First-principles data

DFT (LDA) gives monoclinic PtPdTe4 (space group P2_1/c) a volume of 23.8 Å^3/atom.

DFT (r2SCAN) gives Ni4B3 (space group Pnma) an a-axis lattice constant of 11.84 Å, a cell parameter along the b axis of 2.979 Å, a c of 6.516 Å, a density ρ of 7.719 g/cm3, an average nearest-neighbor distance of 1.985 Å and a smallest first-neighbour distance of nickel of 2.009 Å. Experimentally, it has a = 11.954, b = 2.982, c = 6.568 Å (diffraction, on the paper's own axes) and a density of 7.55 g/cm³ (o-Ni4B3, orthorhombic).

GW (G₀W₀@PBE) gives cubic lithium fluoride (space group Fm-3m) a calculated minimum vertical band gap of 13.52 eV. Measurements on it find a band gap of 14.2 eV (bulk).

PBE+D3(BJ) gives trigonal GeSSe (space group P-3m1) (+0.75% biaxial strain parallel to (0001)) a strain perpendicular to the (0001) plane of -0.676 %.

PET-OMAD-S (machine-learned potential) gives NiAs-type titanium monosulphide a volume of 14.3 Å^3/atom. Measurements on TiS (P63/mmc) find a volume of 15.18 Å³/atom (diffraction).

PET-MAD-S 1.6 (machine-learned potential) predicts that VWN (space group Cm) has a lowest zone-centre optic mode frequency (negative when imaginary) of 98.03 cm^-1.

PBE0 predicts that FeSi-type ruthenium monosilicide (space group P2_13) (+1.5% biaxial (001) strain at constant perpendicular cell length) (remark: doubtful: the step to a band edge, which was taken from another method's bands, may not hold here) has a calculated minimum vertical band gap of 1.406 eV. In the lab, unstrained RuSi (P213) shows a band gap of 0.31 eV (activated resistivity).

DFT (PBEsol) predicts that 19H-carborundum (space group P3m1) has a volume of 10.3 Å^3/atom. As measured, it has a volume of 10.34 Å³/atom (diffraction).

DFT (PBE) gives rhombohedral Ti3PtS8 (space group R-3m) a lowest zone-centre optic mode frequency (negative when imaginary) of -166.3 cm^-1.

r²SCAN+SOC gives monoclinic ThCN (space group C2/m) (remark: doubtful: it includes the strain energy of another functional's geometry) an E_form of -1.18 eV/atom.

rev-vdW-DF2 predicts that 2H-WSSe (+2% biaxial strain parallel to (0001)) has an energy relative to the unstrained structure of 11.56 meV per atom and an average in-plane normal stress (+ tensile, − compressive) of 4.778 GPa.

DFT (PBEsol) gives monoclinic Mg2Hg2Se3Te (space group Pm) an E_form of -0.64 eV/atom.

DFT (LDA) gives Hf3NbFe8 (space group P3m1) (spins ferromagnetic) an electronic density of states near the Fermi level (within about 0.4 eV) of 1.192 states/eV per atom, a spin polarization P close to the Fermi level of -8.32 % and a maximum spin magnetic moment on a single atom of 1.579 μB.

DFT (PBE) gives zincblende indium monophosphide (space group F-43m) (under +2.4% shear between [110] and [001]) a calculated minimum vertical band gap of 0.367 eV. In the lab, unstrained InP (F-43m) shows a band gap of 1.3 eV (300 K).

DFT (PBE) predicts that HfCo2Al2 (space group Pbcm) has a volume of 14.2 Å^3/atom.

DFT (PBEsol) gives tetragonal Pb2HfSnO6 (space group P4/mmm) a volume of 13.7 Å^3/atom.

DFT (LDA) gives orthorhombic ordered Ta0.5Nb0.5Bi (space group Imm2) an E_form of 0.35 eV/atom.

DFT (PBEsol) gives rhombohedral Na2MgC2O6 (space group R-3) a volume of 10.4 Å^3/atom. Measurements on Na2MgC2O6 (R-3) find a volume of 10.54 Å³/atom (diffraction).

DFT (PBE) predicts that tetragonal Hf2Au (space group I4/mmm) (remark: without LO-TO splitting) has a highest optical phonon frequency at Γ of 167 cm^-1.

DFT (PBEsol) predicts that W2MoCrN4 (space group P-3m1) (-2% uniaxial strain along [0001]) (remark: doubtful: the average over energy may be far from the value at the Fermi level itself, and can even change the other way) has an electronic density of states near the Fermi level (within about 0.2 eV) of 0.451 states/eV per atom.

DFT (PBE) gives monoclinic ordered Sc0.75Ga0.25N (space group Pm) (fixed In3GaN4 cell) a lowest zone-centre optic mode frequency (negative when imaginary) of 132.1 cm^-1.

revPBE predicts that cubic lanthanum titanium trioxide (space group Pm-3m) (fixed InTiO3 cell) has an electronic density of states near the Fermi level (within about 0.2 eV) of 0.423 states/eV per atom.

PBE+U gives triclinic Cs4MnSn2O7 (space group P-1) an a-axis lattice constant of 7.022 Å, a cell parameter along the b axis of 7.871 Å and a c of 7.946 Å.

DFT (r2SCAN) predicts that CuAu-I-type PtMn (+1% biaxial strain parallel to (110)) (remark: not the ground state) has a magnetization M of 2.21 μB/atom.